Calculated properties

Calculations on wurtzite CdSe with PET-OMat-S (machine-learned potential) yield an orientation-averaged phonon thermal conductivity at 300 K of 8.493 W/(m·K), a basal-plane (⊥ c) lattice thermal conductivity at T = 300 K of 8.020 W/(m·K), a c-axis component of the lattice thermal conductivity tensor at 300 K of 9.438 W/(m·K) and an average lattice thermal conductivity of the isotopically pure crystal at 300 K of 8.674 W/(m·K). In experiments on CdSe (P63mc), the thermal conductivity is 0.09 W/(cm K) (hexagonal), the thermal conductivity is 6.2 W/(m K) (hexagonal, point group 6mm, single crystal, in the basal plane, 293 K) and the thermal conductivity is 6.9 W/(m K) (hexagonal, single crystal, along c).

With GGA-PBEsol, we obtain for InAl2Sb3 [I-4m2] an average volume per atom of 31 Å³/atom.

Calculations on α′-Ag3In [Pm-3m] with WC yield an average volume per atom of 18 Å³/atom. As measured, it has a volume of 17.79 Å³/atom (diffraction).

Calculations on zinc-blende AlP (-1.5% (001) biaxial strain) with GW (G₀W₀@PBE) yield a computed energy band gap of 2.2 eV. In the lab, unstrained AlP (zincblende, F-43m) shows a band gap of 2.45 eV (298 K, indirect).

Calculations on TaP [I41md] with GGA-PBEsol yield a K0 of 221 GPa. As measured, TaP (I41md) has a bulk modulus of 225 GPa (synchrotron XRD in a diamond anvil cell).

With GGA-PBEsol, we obtain for rock-salt YS a length of lattice vector a of 5.458 Å, a calculated density of 4.942 g/cc, a mean NN distance of 2.729 Å, a shortest S–X distance (X in the first shell) of 2.729 Å and a longest S bond length in the first coordination shell of 2.729 Å. As measured, it has a = 5.466 Å and a density of 4.95 g/cm³.

With DFT-LDA, we obtain for GaAlP2 [P-4m2] (+2.4% (110) biaxial strain) a hole effective mass (harmonic mean over directions) of 0.255 mₑ, an E_strain of 9.229 meV atom⁻¹ and an average in-plane stress (σxx + σyy)/2 (tensile > 0) of 3.072 GPa.

With GGA-PBEsol, we obtain for antiperovskite Ca3NSb (+1.6% [001] uniaxial strain, lateral dimensions fixed) a mean NN distance of 2.608 Å, a shortest Ca–X distance (X in the first shell) of 2.402 Å and a longest Ca bond length in the first coordination shell of 2.440 Å.